Simulation summary

1. BiSnSbS<sub>4</sub> (space group No. 160): r2SCAN+rVV10 (remark: doubtful: it includes the strain energy of another functional's geometry) heat of formation -0.4 eV/atom
2. Nb<sub>2</sub>C(10-10) slab (space group No. 164), 5.4 Å thick film: revPBE electronic density of states near the Fermi level (within about 0.2 eV) 0.971 states/eV per atom
3. Sc2GeSiO7 (space group Cm): MACE-MPA-0+D3(BJ) (machine-learned potential) K<sub>0</sub> 148 GPa
4. GeBiSbTe4 (space group R3m), sheet, 1-layer slab: HSEsol (remark: doubtful) ionization potential 5.4 eV
5. AlGaNP(0 1 0) slab (space group No. 8), 3.5 Å thick film: WC ionization potential 5.7 eV
6. In<sub>3</sub>Sc<sub>6</sub>Y<sub>6</sub>Si<sub>2</sub>N<sub>13</sub> (space group No. 8), closely spaced dopants: r²SCAN theoretical largest energy gap near the Fermi level 0.351 eV, theoretical energy gap between occupied and unoccupied states 0.154 eV
7. Al5As4Sb (space group R3m), (11-20) surface, 6.1 Å film: PBEsol ionization potential 5.2 eV
8. cubic perovskite MgRbF<sub>3</sub> (space group No. 221), neutral vacancy on the magnesium sublattice, 40-atom cell, chemical potentials of the pure elements: PBE+D3(BJ) (remark: doubtful: it includes the strain energy of another functional's geometry) E<sub>f</sub> 12.6 eV
9. defect chalcopyrite Ga<sub>2</sub>ZnS<sub>4</sub>: PBEsol theoretical largest energy gap near the Fermi level 2.250 eV, theoretical energy gap between occupied and unoccupied states 2.250 eV
10. Sn<sub>3</sub>CGe<sub>2</sub>(11-20) slab (space group No. 156), 8.1 Å thick film: PBE (remark: doubtful: it includes the strain energy of another functional's geometry) E<sub>surf</sub> 0.4 J m-2
11. BiSbTe<sub>3</sub> (space group No. 160), titanium atom occupying a bismuth lattice site, 1 in every 7 substituted: PBE+D3(BJ) theoretical largest energy gap near the Fermi level 0.361 eV, theoretical energy gap between occupied and unoccupied states 0.000 eV
12. Ga<sub>2</sub>TeSe (space group No. 186), arsenic atom occupying a selenium lattice site, 1 in every 8 substituted: LDA (remark: doubtful) net magnetic moment of the simulation cell (spin only) 0.000 μ_B, largest single-site spin moment (m<sub>max</sub>) 0.000 μ_B
13. Sn<sub>3</sub>HfSe<sub>3</sub>S<sub>5</sub> (space group No. 8): LDA (remark: doubtful: it includes the strain energy of another functional's geometry) heat of formation -0.7 eV/atom
14. Zr<sub>2</sub>HfS<sub>6</sub> (space group No. 164), titanium atom occupying a hafnium lattice site, 1 in every 4 substituted: LDA (remark: doubtful: it includes the strain energy of another functional's geometry) ΔE<sub>sub</sub> 1.0 eV
15. Ga<sub>3</sub>ScO<sub>6</sub> (space group No. 146): SevenNet-l3i5 (machine-learned potential) G<sub>H</sub> 73.38 GPa, Young's modulus E in the Hill approximation 194.1 GPa, elastic constant C<sub>11</sub> 314.9 GPa, elastic constant C<sub>12</sub> 156.6 GPa, elastic constant C<sub>13</sub> 110.3 GPa, elastic constant C<sub>33</sub> 272.4 GPa
16. rock-salt HfC (space group Fm-3m): r²SCAN Voigt-Reuss-Hill Poisson ratio ν<sub>VRH</sub> 0.187, longitudinal sound speed in the polycrystalline material 6.316 km/s, v<sub>t</sub> (polycrystal) 3.920 km/s, Debye temperature derived from elastic moduli 554.5 K; vs experimental value: Poisson's ratio = 0.166 (polycrystal, 95% dense, 298 K), Debye temperature = 552 K (NaCl type, from elastic constants)
17. GeCrTe<sub>3</sub>, nanosheet: PBEsol conduction band minimum below the vacuum level 4.7 eV
18. Ge<sub>3</sub>Si<sub>3</sub>N<sub>8</sub> (space group No. 174), neutral vacancy on the nitrogen sublattice (next to 3 Si), 28-atom cell, chemical potentials of the pure elements: r²SCAN (remark: doubtful: it includes the strain energy of another functional's geometry) E<sub>f</sub> 6.2 eV
19. Sc<sub>4</sub>YN<sub>5</sub> (space group No. 87), neutral vacancy on the nitrogen sublattice (next to 4 Sc and 2 Y), 40-atom host supercell: WC (remark: doubtful) net magnetic moment of the simulation cell (spin only) 0.103 μ_B, largest single-site spin moment (m<sub>max</sub>) 0.016 μ_B
20. wurtzite BP(11-20) slab, 11.2 Å thick film: PBEsol (remark: doubtful: it includes the strain energy of another functional's geometry) E<sub>surf</sub> 1.8 J m-2
21. CaSb2 (space group Cmcm), (100) surface, 11.4 Å film: PBE electron work function 3.7 eV
22. Ta2NbN3 (space group Amm2), (010) surface, 8.8 Å film: r²SCAN (remark: doubtful: it includes the strain energy of another functional's geometry) E<sub>surf</sub> 3.4 J m-2
23. ZrMoTe8 (space group P422): PET-OMAD-S (machine-learned potential) V/N 29 A^3/atom
24. SrCsCl<sub>3</sub>(1 1 0) slab (space group No. 63), 8.3 Å thick film: PBEsol ionization potential 6.9 eV
25. Ca<sub>2</sub>F<sub>3</sub>Cl (space group No. 160): PBE G<sub>H</sub> 21.35 GPa, Young's modulus E in the Hill approximation 55.19 GPa, elastic constant C<sub>11</sub> 90.41 GPa, elastic constant C<sub>12</sub> 32.84 GPa, elastic constant C<sub>13</sub> 27.89 GPa
26. Ga<sub>2</sub>InMn<sub>9</sub> (space group No. 189): PET-OMat-S (machine-learned potential) heat of formation 0.2 eV/atom
27. MoSe<sub>2</sub>, nanosheet: PBE conduction band minimum below the vacuum level 3.9 eV
28. bcc Fe(1 1 0) slab, 11.8 Å thick film: PBEsol average nearest-neighbor distance 2.403 Å, extent of the slab's atomic coordinates along the surface normal 9.832 Å, shortest interatomic contact 2.401 Å
29. SnGe<sub>2</sub>SiO<sub>8</sub> (space group No. 6): r²SCAN (remark: doubtful: the cell and its end members may not have kept one structure) E<sub>mix</sub> (ref. Ge<sub>3</sub>SiO<sub>8</sub> and Sn<sub>3</sub>SiO<sub>8</sub>, both P2/m) 31.32 meV/atom
30. ZrHfN<sub>2</sub> (space group No. 156), titanium atom occupying a zirconium lattice site (site 3 of 3), 16.7% Ti-doped: MS2 electronic density of states near the Fermi level (within about 0.4 eV) 0.334 states/eV per atom
31. tetragonal LaC2 (space group I4/mmm), (110) surface, 16.5 Å film: PBEsol electron work function 2.5 eV
32. HfZrO4 (space group P-4m2), neutral Zr vacancy, 24-atom cell: PBEsol net magnetic moment of the simulation cell (spin only) 4 μ_B, largest single-site spin moment (m<sub>max</sub>) 0.552 μ_B